First-principles data

DFT-r2SCAN gives hexagonal Cd3SeTe2 (space group P-6m2) a ρ of 6.918 g/cc, a ⟨d_NN⟩ of 2.969 angstrom, an a-axis length of 4.173 angstrom, a length of lattice vector c of 10.69 angstrom and a mean radius of the first coordination shell around the cadmium site of 3.024 angstrom.

PW91 gives BaSrMgReO6 (space group F-43m) (+1.5% uniaxial strain along [001]) a magnetic moment of 0.10 μ_B/atom.

EAM (force field) gives L12 PtCu3 a volume per atom of 11.8 A^3/atom.

LDA (VWN) predicts that orthorhombic rhenium boride Re3B (space group Cmcm) has a D(E) averaged from about 0.2 eV below to about 0.2 eV above E_F of 0.574 states/eV per atom.

MACE-MPA-0 (machine-learned potential) gives YNb (space group Cm) (remark: doubtful: it relaxed to a cell whose proportions differ from the given one's by over 8%) a VRH shear modulus G of 15.87 GPa, a VRH-averaged elastic modulus E of 44.23 GPa, a Voigt-Reuss-Hill Poisson ratio ν_VRH of 0.393, a v_L (polycrystal) of 3.839 km/s, a speed of sound (shear waves, polycrystal) of 1.612 km/s and a Debye temperature from elastic constants of 186.3 K.

GLLB-SC gives orthorhombic Si2GeO6 (space group C222) a calculated minimum direct band gap of 8.214 eV.

DFT (LDA) gives antiperovskite Sc3InB (pressurized to 6 GPa) a volume per atom of 18.2 A^3/atom. Measurements on Sc3InB (Pm-3m) at ambient pressure find a volume of 18.96 Å³/atom (diffraction).

DFT-PBEsol gives rhombohedral scandium zinc indium oxide ScZnInO4 (space group R3m) an electron band mass of 0.26 m0.